r2SCAN+D4 predicts that Bi at the Se position (next to 1 Se) in LaSe2 (lanthanum diselenide) (space group P21/c, No. 14) (site fraction 1/16) (remark: doubtful) has a cell spin magnetic moment of 0.110 μB and a max. atomic spin moment m_s of 0.025 μB.
PBEsol gives a (010)-oriented Cd2Pb2Se5Sn surface (space group R-3m, No. 166) (8.4 Å thin film) an EA of 3.9 eV.
LDA gives Ga substituting for In in NbVInC (space group P-3m1) (25% Ga) a density of states within about 0.4 eV of the Fermi energy of 0.584 states/eV per atom.
PBEsol predicts that a (11-20)-oriented Al6Cu3Mn surface (space group P3m1, No. 156) (8.2 Å thin film) has a WF of 4.6 eV.
PBEsol predicts that Ga at the Ge position in Ge3Y5 (space group P63/mcm, No. 193) (site fraction 1/12) has a density of states within about 0.4 eV of the Fermi energy of 0.655 states/eV per atom.
r2SCAN+SOC gives IrPt2Rh3Ru (space group Cm, No. 8) a density of states within about 0.4 eV of the Fermi energy of 1.217 states/eV per atom.
HSE06 gives Hf substituting for Ti in Ti2PtCuAl2 (space group P-6m2) (1 in 16) (remark: doubtful: the cells may differ in a second way, such as a distortion that only some of them made, so their differences needn't come from the stated change) a density of states within about 0.4 eV of the Fermi energy of 0.425 states/eV per atom.
GAM predicts that Au3Pd4Ti4 (space group I4/mmm, No. 139) (remark: doubtful: it includes the strain energy of another functional's geometry) has a ΔH_f of -0.3 eV atom⁻¹.
In experiments on undoped Ca3V2O8 (R3c), the optical gap is 3.5 eV (fundamental absorption boundary, optical absorption). HSE06 gives Te substituting for Ca (site 2 of 2) in Ca3V2O8 (space group C2/m) (1 in 12) a calculated width of the largest electronic gap close to E_F of 1.912 eV, a calculated gap between the highest occupied and lowest unoccupied levels of 1.912 eV and a cell spin magnetic moment of 2 μB.
r2SCAN predicts that a neutral Mo antisite on the Ni site (next to 12 Ni) in MoNi7 (space group Fm-3m, No. 225) (32 atoms per supercell) (remark: doubtful) has a cell spin magnetic moment of 7.291 μB.
As measured, undoped Ba2CdO6Te (I4/m) has a band gap of 3.3 eV (powder, diffuse reflectance). PBE0 gives a neutral Cd antisite on the Ba site in double perovskite Ba2CdO6Te (30 atoms per supercell) (remark: doubtful: the cell's symmetry or starting geometry may have kept it from a lower structure) a calculated width of the largest electronic gap close to E_F of 3.227 eV and a calculated gap between the highest occupied and lowest unoccupied levels of 3.227 eV.
LDA predicts that Ru substituting for Bi (next to 3 S) in Bi3Te2S (space group P-3m1) (1 in 18) (remark: doubtful: it includes the strain energy of another functional's geometry) has an energy of substitution of 0.7 eV.
r2SCAN+SOC gives a (100)-oriented In3Zr surface (space group I4/mmm, No. 139) (10.6 Å thin film) a WF of 4.2 eV.
r2SCAN+SOC predicts that the (100) surface of SrCa2Zn2 (space group I4/mmm) (4.9 Å film) has a WF of 2.3 eV.
Experimentally, bulk IO2PbSb (alloy, I4/mmm) has a band gap of 2.48 eV (UV/Vis diffuse reflectance). PBEsol predicts that a (110)-oriented IO2PbSb surface (space group P21/m, No. 11) (11.0 Å thin film) has a calculated E_g^dir of 2.369 eV.
optB88-vdW gives In at the Ge position in AgBaGe2Mg (space group I-4m2, No. 119) (site fraction 1/18) (remark: doubtful: it includes the strain energy of another functional's geometry) an energy of substitution of 0.2 eV.
EAM (force field) gives AgCo7Cu2 (space group Amm2, No. 38) a bulk modulus K of 155 GPa.
r2SCAN+rVV10+SOC predicts that BSeTa (space group R-3m, No. 166) has a density of states within about 0.4 eV of the Fermi energy of 0.186 states/eV per atom.
r2SCAN gives Nb at the vanadium position in Mo6TiV (space group P4/mmm, No. 123) (site fraction 1/4) an energy of substitution of 0.1 eV.
SevenNet-0 (machine-learned potential) predicts that MgGa5O8 (space group F-43m) has a bulk modulus K of 155 GPa.
HSE06 predicts that a neutral N vacancy (site 2 of 3) in Al4N3P (space group Pm) (32-atom cell) has a calculated gap between the highest occupied and lowest unoccupied levels of 0.000 eV.
HSEsol predicts that Pt substituting for Pd (site 3 of 3) in Pd5Zn6 (space group C2/m) (1 in 15) has a density of states within about 0.4 eV of the Fermi energy of 0.233 states/eV per atom.
TM gives BPSe4 (space group I-4, No. 82) an atomic volume of 22 Å3/atom.
vdW-DF2 predicts that Cl substituting for O (next to 1 Hf and 1 Zr) in Ba3Hf2ZrO9 (space group P-3m1) (1 in 18) has a calculated width of the largest electronic gap close to E_F of 3.232 eV and a calculated gap between the highest occupied and lowest unoccupied levels of 0.000 eV.
r2SCAN gives Cr substituting for V in alpha-Sr2VO4 (space group I4/mmm) (1 in 5) a lattice parameter a of 3.806 Å, a c of 12.63 Å, an average of the 6 shortest interatomic distances from the doping site of 1.970 Å and a relative change in volume per atom of 0.052 %.
PBEsol predicts that a neutral Al antisite on the Ni site (next to 3 Al, 3 Ni and 6 Pt) in Al2Ni3Pt4 (space group C2/m, No. 12) (36 atoms per supercell) has a density of states within about 0.4 eV of the Fermi energy of 0.891 states/eV per atom.
HSE06 predicts that a neutral Cd monovacancy in Al2CdO6Sn (space group R3, No. 146) (40 atoms per supercell) has a calculated width of the largest electronic gap close to E_F of 2.867 eV, a calculated gap between the highest occupied and lowest unoccupied levels of 0.233 eV, a cell spin magnetic moment of 2 μB and a max. atomic spin moment m_s of 0.428 μB.
LDA gives Br at the Te position (2-fold site) in a sheet of GeTe (germanium(II) telluride) (site fraction 1/16) (remark: doubtful: it includes the strain energy of another functional's geometry) an energy of substitution of -0.7 eV.
N12 predicts that Cd at the Zn position in kesterite-type Cu2GeTe4Zn (site fraction 1/4) has a calculated width of the largest electronic gap close to E_F of 0.407 eV and a calculated gap between the highest occupied and lowest unoccupied levels of 0.000 eV.
optB88-vdW gives a (11-20)-oriented AsBaGe surface (space group P-6m2, No. 187) (18.3 Å thin film) a density of states within about 0.2 eV of the Fermi energy of 0.265 states/eV per atom.
PBEsol predicts that a (010)-oriented Cd3HgS3Se surface (space group Cm, No. 8) (10.4 Å thin film) has an ionization potential of 5.8 eV.
r2SCAN gives Sb at the As position (site 1 of 3) in As4CuGe3 (space group Pmn21, No. 31) (site fraction 1/16) (remark: doubtful: the k-mesh, or the interpolation on it, may be too coarse) a lattice parameter a of 8.419 Å, a unit-cell parameter b of 6.696 Å and a c of 6.483 Å.